Computed values

Ag2HgGeTe3Se (space group Cm) by HSE06+D3 -> volume 28.9 Å3/atom
ScCrO₃ (space group Pnma, no. 62) by r²SCANh -> volume 9.9 Å3/atom
ordered MgTe₀.₇₅S₀.₂₅ (space group Pmn2₁, no. 31) by r²SCAN+rVV10 -> volume 30.3 Å3/atom
ErRh3Zn2 (space group P-3m1) by r²SCAN -> volume 15.0 Å3/atom
ThMoC₂ (space group Pnma, no. 62), spin-unpolarized by r²SCAN -> volume 14.2 Å3/atom
DyPdSn (space group Pnma) by r²SCAN -> volume 21.9 Å3/atom; vs experiment: volume 21.63 Å³/atom (diffraction)
ordered Hf₀.₇₅Ti₀.₂₅O₂ (space group P1̄, no. 2) by r²SCAN -> volume 11.1 Å3/atom
Hf₇Sn₈GeO₃₂ (space group Fmmm, no. 69) by r²SCANh -> volume 12.0 Å3/atom